Simulation summary

Calculations on SnSi2 (I-4m2) (at 2 GPa) with PET-OMAD-S (machine-learned potential) yield a cell volume per atom of 24 Å³/atom. Calculations on TeS2 (tellurium disulfide) (C2) (at 2 GPa) with rev-vdW-DF2 yield a cell volume per atom of 24 Å³/atom. With r2SCAN+SOC, we obtain for CaAu2Ge2 (I4/mmm) a cell volume per atom of 20 Å³/atom. Experimentally, it has a volume of 20.08 Å³/atom (diffraction). Calculations on Ni5Al3 (Cmmm) with OFR2 yield a cell volume per atom of 11 Å³/atom. With r2SCAN, we obtain for ordered AuIn0.5Al0.5SSe (C2) (-3% biaxial strain in the (010) plane) a cell volume per atom of 24 Å³/atom. With PET-OMAD-S (machine-learned potential), we obtain for NbS (niobium(II) sulfide) (P-6m2) a cell volume per atom of 15 Å³/atom. As measured, it has a volume of 15.55 Å³/atom (diffraction). Calculations on ZrW2SSe5 (Cm) with r2SCAN+rVV10 yield a cell volume per atom of 22 Å³/atom. With LDA, we obtain for Nb2RuN (P-6m2) a cell volume per atom of 13 Å³/atom. With SCAN, we obtain for β-HgS (F-43m) (+1% uniaxial strain along [001]) a cell volume per atom of 26 Å³/atom. As measured, unstrained HgS (F-43m) has a volume of 25.05 Å³/atom (diffraction). Calculations on D022 VAl3 (I4/mmm) (+0.8% uniaxial strain along [100]) with TM yield a cell volume per atom of 14 Å³/atom. With PBEsol, we obtain for Sr3TiAl2O9 (P-3m1) (+1% biaxial strain in the (0001) plane) a cell volume per atom of 11 Å³/atom. With LDA, we obtain for SrMgBeN2 (I4mm) a cell volume per atom of 14 Å³/atom. Calculations on K2NiF4-type Rb2ZnF4 (I4/mmm) with PET-MAD-S 1.6 (machine-learned potential) yield a cell volume per atom of 17 Å³/atom. With PET-OMAD-S (machine-learned potential), we obtain for MgCuP (P4/nmm) a cell volume per atom of 15 Å³/atom. With PBEsol, we obtain for ordered Sn0.5Ge2.5Pb (R3m) a cell volume per atom of 28 Å³/atom. Calculations on RbSrAs (P4/nmm) with HSE06 yield a cell volume per atom of 40 Å³/atom. Calculations on V2Al3 (C2/m) with r2SCAN yield a cell volume per atom of 14 Å³/atom. Calculations on SrCa2Te3 (P-3m1) with PBEsol yield a cell volume per atom of 33 Å³/atom. Calculations on Al3NPAs (P3m1) (+2% uniaxial strain along [1-100]) with r2SCAN yield a cell volume per atom of 18 Å³/atom. Calculations on CaZn2PBr3 (Pm) with WC yield a cell volume per atom of 27 Å³/atom. With r2SCAN, we obtain for ordered Ba0.25Sr0.5Ca0.25Te (Cmmm) a cell volume per atom of 38 Å³/atom. With r2SCAN, we obtain for Ti5Pd3 (P4/mmm) a cell volume per atom of 16 Å³/atom. With r2SCAN-L, we obtain for BaPbBO3Br (P3) (+2.4% biaxial strain in the (0001) plane) a cell volume per atom of 23 Å³/atom. Calculations on Ir2MgGa (Fm-3m) with rSCAN yield a cell volume per atom of 14 Å³/atom.